Simulation summary

BEEF-vdW run on alpha-indium sesquitelluride finished: mean atomic volume = 39 A^3/atom; vs measured: volume = 35.18 Å³/atom (diffraction)
HISS run on La₂Au₆Tl in P3̄m1 finished: mean atomic volume = 23 A^3/atom
DFT-PBEsol run on TiNbCo₂Cu in Ama2 finished: mean atomic volume = 13 A^3/atom
DFT-PBEsol run on ordered Hg₀.₄Zn₀.₆Te in R3m finished: mean atomic volume = 31 A^3/atom
DFT-r2SCAN run on Na₃VTe₄ in R3m, at 6 GPa finished: mean atomic volume = 25 A^3/atom
r2SCAN+D3(BJ) run on ZnAs₂Te in R3m finished: mean atomic volume = 25 A^3/atom
HSE12 run on MnCu₅Al in P4/mmm (remark: not the ground state) finished: mean atomic volume = 14 A^3/atom
DFT-r2SCAN run on Li2CdSi in Fm-3m finished: mean atomic volume = 16 A^3/atom
MACE-MPA-0+D3(BJ) (machine-learned potential) run on C4H5F2NO2 in P21/c (remark: doubtful: it relaxed to a cell whose proportions differ from the given one's by over 8%) finished: mean atomic volume = 10 A^3/atom; vs measured: volume = 9.49 Å³/atom (293 K, diffraction)
PET-OMat-S (machine-learned potential) run on ScTi₂InN in P4/mmm finished: mean atomic volume = 16 A^3/atom
PET-OMat-S (machine-learned potential) run on In₃As₂Sb in P3̄m1, ε_[0001] = -1.2%, uniaxial finished: mean atomic volume = 25 A^3/atom
DFT-PBEsol run on MgNi₂ in Pnma finished: mean atomic volume = 12 A^3/atom; vs measured: MgNi2 (P63/mmc): volume = 13.29 Å³/atom (diffraction)
SevenNet-l3i5 (machine-learned potential) run on Cu2Sb-type manganese aluminum germanide in P4/nmm, (001) biaxial strain, ε = -2.25% finished: mean atomic volume = 15 A^3/atom; vs measured: unstrained MnAlGe (P4/nmm): volume = 15.15 Å³/atom (diffraction)
SevenNet-l3i5 (machine-learned potential) run on Sn2Ge5Se3Te4 in Cm finished: mean atomic volume = 28 A^3/atom
DFT-PBEsol run on Mg₅NiIn in P4/mmm, (001) biaxial strain, ε = +0.75% finished: mean atomic volume = 20 A^3/atom
r2SCAN+D3(BJ) run on C₆H₄ClNO₂ in P1 finished: mean atomic volume = 11 A^3/atom; vs measured: volume = 11.08 Å³/atom (90 K, diffraction)